WTa2S2Se4 in Cm; DFT-LDA; calculated band gap 0.00 eV
PdNiSn4 in P4/mmm, tetragonal; HSEsol; calculated band gap 0.00 eV
aluminum monophosphide in P42/mnm, tetragonal, +1.5% biaxial strain in the (100) plane; PBEsol+D3(BJ); calculated band gap 1.55 eV; vs experimental value: unstrained AlP (phase not stated): band gap 2.45 eV (approximate)
zincblende manganous oxide; DFT (PBEsol); calculated band gap 0.00 eV; vs experimental value: MnO (Fm-3m): band gap 4.1 eV (powder, O K-edge x-ray emission and absorption)
I2Br in C2, +2% uniaxial strain along [010]; HSE12s+SOC; calculated band gap 1.89 eV
manganese monoselenide in R-3m, rhombohedral; DFT-LDA; calculated band gap 0.00 eV; vs experimental value: MnSe (NaCl type, Fm-3m): band gap 2.5 eV
NbMn4Mg in F-43m, cubic; PBEsol+DMFT; calculated band gap 0.00 eV
Ag2Te2S in C2/m, monoclinic; DFT (r2SCAN); calculated band gap 0.00 eV
RbK2ScBr6 in R3, rhombohedral; r2SCAN+SOC; calculated band gap 3.79 eV
BaMg2P2 in I4/mmm, tetragonal; hybrid DFT (HSE06); calculated band gap 1.32 eV
ordered AlP0.2Sb0.8 in R3m, rhombohedral, at 1.5 GPa; hybrid DFT (HSE06); calculated band gap 0.97 eV
orthorhombic PtSi in Pnma; HISS; calculated band gap 0.00 eV; vs experimental value: band gap 0 eV (B31, a metal, no gap)